{"compound": "HfNbO4", "space_group": "No. 115", "method": "DFT-LDA", "volume per atom [Å³/atom]": 10.3}
{"compound": "NbOTe", "space_group": "Cmmm", "method": "SevenNet-0 (machine-learned potential)", "remark": "without LO-TO splitting", "ω_max(Γ) [cm⁻¹]": 524}
{"compound": "LaCeLi2Sn2", "space_group": "No. 187", "system": "same cell size and shape as LaCeCu2Sn2", "method": "r2SCAN meta-GGA", "remark": "doubtful", "electronic density of states near the Fermi level (within about 0.4 eV) [states/eV per atom]": 0.758, "degree of spin polarisation around E_F [%]": 71.79}
{"compound": "MnSO4", "space_group": "No. 63", "method": "LDA+U", "remark": "doubtful", "CBM effective mass [m0]": 1.79}
{"compound": "Li2CoCl4", "space_group": "No. 65", "system": "uniaxial strain ε = +1.6% along [100]", "expt.": "Li2CoCl4 (Cmmm): ordered moment = 2.19 μB (for Co, in a crystal that orders only below 7 K, at 3.5 K, by neutron diffraction, on a powder)", "method": "r2SCAN meta-GGA", "largest local magnetic moment (spin contribution) [μ_B]": 2.564, "energy relative to the unstrained structure [meV/atom]": 0.480, "uniaxial stress (tension positive) [GPa]": 0.627}
{"compound": "Pb3CdTe4", "space_group": "No. 123", "method": "GFN1-xTB (tight binding)", "relative energy vs. Imma ordering [meV/atom]": 5.876}
{"compound": "WTe2", "system": "2D sheet, biaxial in-plane strain ε = +1.5%", "method": "DFT (PBE)", "CBM effective mass [m0]": 0.29}
{"compound": "Bi5SbSeTe8", "system": "sheet, +1.5% uniaxial strain along a shortest lattice vector", "method": "DFT-LDA", "VBM depth below vacuum [eV]": 5.48}